Simulation summary

We ran PBE on Al2AsSb [P-4m2] (biaxially strained by +1% in the (001) plane) and found that its volume is 27.1 Å3/atom.
When Ge2NiPt3Si2 [Pm] is calculated with r2SCAN, the electronic DOS in a window of about ±0.2 eV centered on the Fermi energy is 0.257 states/eV per atom.
When K2S5Si3Sr8 [Fmm2] is calculated with PBEsol (remark: doubtful), the electronic DOS in a window of about ±0.4 eV centered on the Fermi energy is 0.464 states/eV per atom.
When AgIn [R-3m] is calculated with PBE (remark: doubtful), the mean Fermi velocity ⟨vF⟩ is 12.11 10⁵ m/s.
We ran PBEsol on NbP2Ta [P-6m2] (biaxially strained by +0.75% in the (0001) plane) and found that its mean Fermi velocity ⟨vF⟩ is 3.805 10⁵ m/s, its E_strain is 1.465 meV atom⁻¹ and its mean in-plane normal stress in the tension-positive convention is 2.176 GPa.
We ran SevenNet-0 (machine-learned potential) on Ti3CrN [Pm-3m] (at 1.5 GPa) and found that its volume is 13.6 Å3/atom.
When K2PdBr4 (potassium tetrabromopalladate) [P4/mmm] (with the lattice vectors of K2PdCl4) is calculated with PBEsol (remark: without LO-TO splitting), the top zone-centre optical mode is 269 1/cm.
When Br6Cs2PbSn [P4/m] (with the lattice vectors of Cs2PbSnI6) is calculated with PBEsol, the mean nearest-neighbour (NN) spacing is 3.274 Å and the average Br-site bond length (2 nearest neighbors) is 3.085 Å.
We ran PET-OMAD-S (machine-learned potential) on MoSi8TiZr2 [Amm2] and found that its shear modulus (VRH average) is 84.64 GPa, its E_VRH is 211.5 GPa, its νH is 0.249, its vL (polycrystal) is 7.062 km s⁻¹, its aggregate shear-wave velocity VS is 4.082 km s⁻¹ and its Debye temperature from elastic constants is 546.9 K.
When Cd3S3SeZn [R3m] is calculated with PBEsol+U, the harmonic mean of the directional hole effective masses is 0.300 m0.
We ran PBEsol0 on GeO7Sc2Si [Cm] and found that its calculated energy gap is 7.10 eV.
We ran LDA on Sc2Se2Te [R-3m] and found that its minimum optical phonon frequency ω_min at the Γ point (imaginary modes negative) is 68.28 1/cm.
When HfSiO4 [I41/amd] (+1.2% uniaxial strain along [100]) is calculated with PBE (remark: doubtful), the effective mass of electrons is 2.73 m0.
We ran MS2 on Cd2STe [P3m1] (uniaxially strained by +1% along [11-20]) and found that its volume is 29.6 Å3/atom.
We ran PBE on TaN (tantalum mononitride) [P63mc] and found that its electronic DOS in a window of about ±0.2 eV centered on the Fermi energy is 0.213 states/eV per atom, its mean Fermi velocity ⟨vF⟩ is 2.889 10⁵ m/s and its total energy with respect to the P-62m structure is 406.5 meV atom⁻¹.
When GeTiO4 [P312] is calculated with r2SCAN, the cell length a is 5.574 Å, the unit-cell edge length c is 9.420 Å, the calculated density is 2.418 g/cc, the mean nearest-neighbour (NN) spacing is 1.752 Å, the d_min(Ge–first shell) is 1.721 Å and the maximum first-shell bond length around germanium is 1.740 Å.
We ran PET-OMAD-S (machine-learned potential) on MoP4TaW2 [Cm] (biaxially strained by +0.8% in the (001) plane) and found that its E_strain is 2.467 meV atom⁻¹ and its mean in-plane normal stress in the tension-positive convention is 3.424 GPa.
When GePt2 [P63/mmc] is calculated with PET-OMat-S (machine-learned potential), the formation energy per atom is -0.25 eV per atom.
We ran HSE06@PBE on Ge5N8Si [I-4] (biaxially strained by +1% in the (001) plane) and found that its calculated Eg (direct) is 3.518 eV.
We ran PBEsol on GaPO4 (gallium orthophosphate) [I-4] and found that its minimum optical phonon frequency ω_min at the Γ point (imaginary modes negative) is 131.7 1/cm, its mean electronic dielectric constant ε∞ is 2.489, its long-wavelength index of refraction (isotropic average) is 1.578 and its refractive index difference ne − no is 0.013. As measured, GaPO4 (P3121) has an electronic permittivity of 2.57 (optical). As measured, GaPO4 (cristobalite type) has a refractive index of 1.56 (at 589 nm).
When a 2D sheet of TlBr (thallous bromide) (+0.8% in-plane biaxial strain) is calculated with PET-OMAD-S (machine-learned potential), the E_strain is 0.644 meV atom⁻¹ and the mean in-plane 2D stress (positive = tensile) is 0.239 N/m.
When Ba2Sb [I4/mmm] is calculated with PBEsol, the elastic tensor component C33 is 69.01 GPa, the elastic tensor component C44 is 12.38 GPa, the νH is 0.243, the vL (polycrystal) is 2.946 km s⁻¹, the aggregate shear-wave velocity VS is 1.718 km s⁻¹ and the Debye temperature from elastic constants is 164.6 K.
We ran PBE on CuO2Pb [P4mm] (pressure: 3 GPa) (remark: doubtful) and found that its electronic DOS in a window of about ±0.2 eV centered on the Fermi energy is 0.305 states/eV per atom.
We ran MACE-MPA-0 (machine-learned potential) on AlFeMnPt [F-43m] and found that its minimum optical phonon frequency ω_min at the Γ point (imaginary modes negative) is 164.4 1/cm.
When β-germanium(IV) nitride is calculated with PBEsol (remark: without LO-TO splitting), the top zone-centre optical mode is 890 1/cm. In the lab, Ge3N4 (Fd-3m) shows a highest zone-centre phonon of 854 cm⁻¹ (polycrystal, Raman).
When Ti2CoSi [F-43m] (+1% biaxial strain in the (001) plane) is calculated with PBE, the maximum local spin moment is 1.158 Bohr magnetons, the E_strain is 1.353 meV atom⁻¹ and the mean in-plane normal stress in the tension-positive convention is 2.285 GPa.
We ran PBEsol on MgO6Pr2Sn [P4/mmm] and found that its net magnetization is 0.40 μB/atom.
When MoS6Sn2 [C2/m] is calculated with rev-vdW-DF2, the net magnetization is 0.08 μB/atom.
We ran PBE0@PBE on Ge3N8Sn3 [Pm] and found that its calculated energy gap is 2.77 eV.
We ran PBEsol on CoCrSeTe [P3m1] and found that its net magnetization is 1.21 μB/atom.
We ran PBEsol on COVW [P3m1] and found that its electronic DOS in a window of about ±0.2 eV centered on the Fermi energy is 0.877 states/eV per atom and its mean Fermi velocity ⟨vF⟩ is 1.887 10⁵ m/s.
We ran MACE-MPA-0 (machine-learned potential) on Ge2NdZn2 [I4/mmm] (pressure: 0.5 GPa) and found that its volume is 19.5 Å3/atom.